formula	space group	system	functional	remark	result	observed
hexagonal NdAgHg	P-6m2	-	r²SCAN+rVV10	4f moments left out; the magnetic order is undecided	largest atomic moment 0.05 μB; magnetisation 0.01 T; size of the spin polarisation at Fermi level 9 %; lead of parallel spins over the best other order 1 meV per magnetic atom	-
pyrochlore neodymium stannate	-	-	r2SCAN meta-GGA	without LO-TO splitting	highest zone-center phonon 708 cm-1	highest zone-centre phonon 720 cm⁻¹ (Raman)
CuZn2GaS4	I-4	-	r2SCAN meta-GGA	-	static dielectric constant 9	-
(102) monoclinic NdTa3O9 surface	P2_1/m	-	r2SCAN meta-GGA	-	surface energy 1.1 J/m2	-
orthorhombic CaCd2S3	Imm2	-	strained cells' stresses (r²SCAN+rVV10)	-	longitudinal modulus, as AMSET was given it 68 GPa	-
tetragonal Sr2PdO4	I4/mmm	-	r²SCAN, with independent particles	-	film's extinction coefficient k at 248 nm 1.08; film's refractive index n at 248 nm 1.66	-
Mg2GaCr3S8	R-3m	-	r²SCAN, from the elastic constants	-	longitudinal sound speed of a polycrystal 6.38 km/s; shear sound speed of a polycrystal 3.31 km/s; Debye temperature from the elastic constants 409 K	-
AgInTeSe	I212121	temperature: 300, bands: hse06, carriers: electrons, doping: 19	r²SCAN's bands fitted to HSE06's (with spin-orbit coupling)	-	band gap of the bands used, in HSE06 with spin-orbit coupling 0.81 eV	-
orthorhombic ordered Mg0.75Zn0.25S	Pmn2_1	temperature: 300	Boltzmann equation in r²SCAN+rVV10	-	mean lattice thermal conductivity at 300 K by the Boltzmann equation in r2SCAN 13.53 W/(m K); lattice thermal conductivity in its worst direction at 300 K by the Boltzmann equation in r2SCAN 12.15 W/(m K); ratio of the best direction's lattice thermal conductivity to the worst's at 300 K by the Boltzmann equation in r2SCAN 1.19; mean width of the phonons, as a share of their frequency, at 300 K by the Boltzmann equation in r2SCAN 0.84 %; share of the lattice thermal conductivity that is tunnelling between modes at 300 K by the Boltzmann equation in r2SCAN 1.47 %	-
trigonal Y6NiSi2S14	P3	-	HSE06 hybrid DFT	-	theoretical least direct gap 3.05 eV	-
trigonal ScCu3Al2	P-3m1	-	r2SCAN meta-GGA	-	shear modulus 54 GPa; Young's modulus 139 GPa	-
weberite-type Gd3NbO7	Cmcm	-	r2SCAN meta-GGA	-	formation energy -3.6 eV/atom	-
monoclinic Li6Hg3Tl	P2_1/m	-	r²SCAN, from the Fermi surface	-	mean plasma frequency 4.89 eV	-
orthorhombic ordered Ga0.5Al0.5N	Pna2_1	temperature: 300	r2SCAN meta-GGA	-	lattice thermal conductivity along c at 300 K by the Boltzmann equation in r2SCAN 109.07 W/(m K)	-
2H-tungsten diselenide	-	-	optB86b-vdW	-	magnetic moment 0.0 μB/atom	-
ZnWO4	P2/c	-	perturbation theory (r²SCAN+U)	-	electronic permittivity, as AMSET was given it 4.8	-
CdI2-type platinum diselenide	-	-	Boltzmann equation in r²SCAN+rVV10	without scattering by electrons	ratio of the best direction's lattice thermal conductivity to the worst's at 300 K by the Boltzmann equation in r2SCAN 17.92; lattice thermal conductivity in its worst direction at 300 K by the Boltzmann equation in r2SCAN 3.02 W/(m K); mean lattice thermal conductivity at 300 K by the Boltzmann equation in r2SCAN 37.06 W/(m K)	thermal conductivity 4.6 W/(m K) (give or take 0.7, along c, at room temperature, by frequency-domain thermoreflectance, on a bulk crystal)
triclinic CaNiAs2O7	P-1	-	r²SCAN+U	-	bulk modulus 85 GPa	-
monoclinic Sr2ZnIrO6	P2_1/c	-	r2SCAN meta-GGA	-	largest atomic moment 1.15 μB; magnetisation 0.00 T; lead of parallel spins over the best other order -40 meV per magnetic atom	-
Sr2Hf7O16	R-3	-	r²SCAN+rVV10	-	shear modulus 100 GPa; Young's modulus 257 GPa	-
chalcopyrite copper aluminum ditelluride	-	gap: HSE06, wavelength: 1550, thickness: 500	r²SCAN with independent particles and HSE06's gap, at 1550 nm	-	refractive index at 1550 nm, if that lies below the direct gap 2.847; birefringence at 1550 nm, if that lies below the direct gap 0.014	-
Zr2MoIn	P4/mmm	-	r2SCAN meta-GGA	-	magnetic moment 0.0 μB/atom	-
orthorhombic ZnAlPSe	Pmm2	-	r2SCAN meta-GGA	-	magnetic moment 0.0 μB/atom	-
monoclinic Fe7Si4O16	P2_1/c	-	HSE06, on the structure from r²SCAN+U, of the electrons alone, at long wavelengths	-	refractive index in HSE06 1.918; birefringence in HSE06 0.024	-
(110) monoclinic BaSrLuBiO6 surface	Pc	-	r2SCAN meta-GGA	-	surface energy 1.2 J/m2	-
(001) tetragonal KPd2Pb2 surface	I4/mmm	-	r2SCAN meta-GGA	-	work function 2.4 eV	-
tetragonal strontium nickel molybdate (Sr2NiMoO6)	I4/m	-	Boltzmann equation in r²SCAN+U	without scattering by spins	ratio of the best direction's lattice thermal conductivity to the worst's at 300 K by the Boltzmann equation in r2SCAN+U 1.16; lattice thermal conductivity in its worst direction at 300 K by the Boltzmann equation in r2SCAN+U 2.43 W/(m K); mean lattice thermal conductivity at 300 K by the Boltzmann equation in r2SCAN+U 2.56 W/(m K)	-
tetragonal CsSmSe4	P4/nbm	-	r²SCAN+rVV10	4f moments left out	magnetic moment 0.0 μB/atom	-
trigonal Li2BaMnV2O8	P-3	-	r²SCAN+U	-	theoretical band gap 2.7 eV	-
tetragonal AgIn2PSe2	I-4m2	-	r²SCAN+rVV10	-	shear modulus 17 GPa; Young's modulus 46 GPa	-
(100) orthorhombic Bi24V2O41 surface	P222	-	r2SCAN meta-GGA	-	surface energy 0.7 J/m2	-
tetragonal AgZn2InTe4	I-4	-	r2SCAN meta-GGA	-	density 5.76 g/cm³; energy above competing phases 8 meV/atom; cohesive energy 2.62 eV/atom	-